Crystal, Space group, Case, Functional, Remark, Result, experimental value
Ir2Co, #12, -, DFT (PBEsol), -, density of states within about 0.4 eV of the Fermi level 1.236 states/eV per atom; spin polarisation near the Fermi level -3.31 %; largest spin moment on one atom 1.396 μB, -
Cu6SnO8, #225, P = 6 GPa, rMS-RPBEl, -, density of states within about 0.4 eV of the Fermi level 0.428 states/eV per atom, -
Pd6HfGe4, #187, at the lattice parameters of Ni6HfGe4, DFT (PBEsol), -, density of states within about 0.4 eV of the Fermi level 0.339 states/eV per atom; shear modulus (Hill average) 89.53 GPa; Young's modulus (Hill average) 250.7 GPa; elastic constant C11 529.7 GPa; elastic constant C12 393.9 GPa; elastic constant C13 361.0 GPa, -
NbPd6Cu, Amm2, +3% biaxial strain in the (010) plane, DFT (PBEsol), -, "density of states within about 0.4 eV of the Fermi level 0.763 states/eV per atom; energy relative to the unstrained cell 26.87 meV/atom; mean in-plane stress, positive in tension 9.551 GPa", -
Ta4Nb7, #2, -1.5% biaxial (001) strain at constant perpendicular cell length, BEEF-vdW, -, density of states within about 0.4 eV of the Fermi level 1.393 states/eV per atom, -
ZrIrSi, #62, -, r2SCAN meta-GGA, -, density of states within about 0.4 eV of the Fermi level 0.501 states/eV per atom; energy relative to the P-62m structure -37.24 meV/atom, -
Au8In2SnPbSb4, Cmmm, +3% shear strain between [100] and [010], r2SCAN meta-GGA, -, density of states within about 0.4 eV of the Fermi level 0.412 states/eV per atom; energy relative to the unstrained cell 0.099 meV/atom; shear stress 0.045 GPa, -
VIn3O6, #146, AFM stacking of FM (10-11) layers, DFT (PBEsol), "doubtful: the average over energy may be far from the value at the Fermi level itself, and can even change the other way", density of states within about 0.4 eV of the Fermi level 0.398 states/eV per atom, -
CrAu5, #6, -, BEEF-vdW, -, density of states within about 0.4 eV of the Fermi level 0.363 states/eV per atom; largest spin moment on one atom 3.632 μB, -
FePt, Pmma, -, MVS, -, density of states within about 0.4 eV of the Fermi level 0.714 states/eV per atom; largest spin moment on one atom 3.166 μB, "FePt (P4/mmm): ordered moment = 2.8 μB (for Fe, by neutron diffraction, on a bulk sample)"
W3GaC2, #194, P = 16 GPa, DFT (PBEsol), -, density of states within about 0.4 eV of the Fermi level 0.574 states/eV per atom, -
CrAu2, I4/mmm, -, r2SCAN meta-GGA, -, density of states within about 0.4 eV of the Fermi level 0.421 states/eV per atom; largest spin moment on one atom 3.720 μB, -
Ag13In3, #38, "ε_[100] = -1%, uniaxial", DFT-LDA, -, density of states within about 0.4 eV of the Fermi level 0.297 states/eV per atom, -
Rh6SnPb, Cm, -, DFT (PBEsol), -, density of states within about 0.4 eV of the Fermi level 1.100 states/eV per atom; energy relative to the Cmmm order -2.039 meV/atom, -
Sn6Ge5Pb, #156, -, DFT (PBEsol), -, density of states within about 0.4 eV of the Fermi level 0.218 states/eV per atom, -
Al6N3As2Sb, #8, -, optB88-vdW, doubtful, density of states within about 0.4 eV of the Fermi level 0.117 states/eV per atom, -
NbP, Pnma, -, DFT-LDA, -, density of states within about 0.4 eV of the Fermi level 0.513 states/eV per atom, -
Al4Zr2C5, #166, -, vdW-DF2, -, density of states within about 0.4 eV of the Fermi level 0.164 states/eV per atom, -
Ga5AlN2As4, #8, "ε_[001] = +3%, uniaxial", SCAN, -, density of states within about 0.4 eV of the Fermi level 0.028 states/eV per atom, -
Ni3Ag6InSb, #8, -, DFT-LDA, -, density of states within about 0.4 eV of the Fermi level 0.530 states/eV per atom, -
Ru4NiRh3Co6, #6, -, DFT (PBEsol), -, density of states within about 0.4 eV of the Fermi level 1.284 states/eV per atom; spin polarisation near the Fermi level -22.96 %; largest spin moment on one atom 1.849 μB, -
Ga5B2N5P2, R3m, on the lattice of Al5B2N5P2, rev-vdW-DF2, -, density of states within about 0.4 eV of the Fermi level 0.248 states/eV per atom, -
Hg5SnSe4Te2, #25, -, BLYP, -, density of states within about 0.4 eV of the Fermi level 0.429 states/eV per atom, -
Mn2Pd12BiSb, #139, FM state, r2SCAN meta-GGA, -, density of states within about 0.4 eV of the Fermi level 0.611 states/eV per atom; spin polarisation near the Fermi level -1.78 %; largest spin moment on one atom 4.208 μB, -